| crystal | space group | system | theory | calculated band gap [eV] | experimental value |
|---|---|---|---|---|---|
| mercury telluride HgTe | P3221 | - | LDA | 0.5 | HgTe (zincblende, F-43m): band gap = 0.0 eV (298 K, zero-gap, direct) |
| HfZrTaNbSe8 | P2/m | (1+1) SL | rev-vdW-DF2 | 0.0 | - |
| Cs2Na2TeS | P4mm | (1+1) SL | HSE06 | 2.9 | - |
| NaAsSe2 | Cm | - | PBEsol | 0.7 | NaAsSe2 (Pc): band gap = 1.75 eV (powder, optical absorption edge) |
| PtSSe | - | sheet, bilayer, 180° twist, S on top of Pt | HSE06 | 1.3 | - |
| InGaAl2N4 | P3m1 | 1 + 1 superlattice | GW (G0W0 from PBE) | 2.3 | - |
| HfSTe | - | sheet, 2L, θ = 0°, S-over-hollow registry | LDA | 0.0 | - |
| alpha-FeSO4 | - | - | TPSS | 0.5 | - |
| InSe | - | sheet, two layers, turned 180°, Se over In | PBE+D3(BJ) | 1.1 | - |
| layered hexagonal ScN | - | - | PBE | 0.4 | ScN (rock salt, Fm-3m): band gap = 1.2 eV (ARPES) |
| zirconium sulfide ZrS2 | - | sheet, two stacked monolayers, same orientation, sulfur above deeper-lying sulfur | HSE06 | 1.8 | - |
| tin sulfide SnS2 | - | sheet, two stacked monolayers, same orientation, sulfur above deeper-lying sulfur | HSE06+D3(BJ) | 2.4 | - |
| HfSiO4 | Cmmm | - | GW (G0W0 from PBE) | 3.6 | HfSiO4 (amorphous): band gap = 6.0 eV |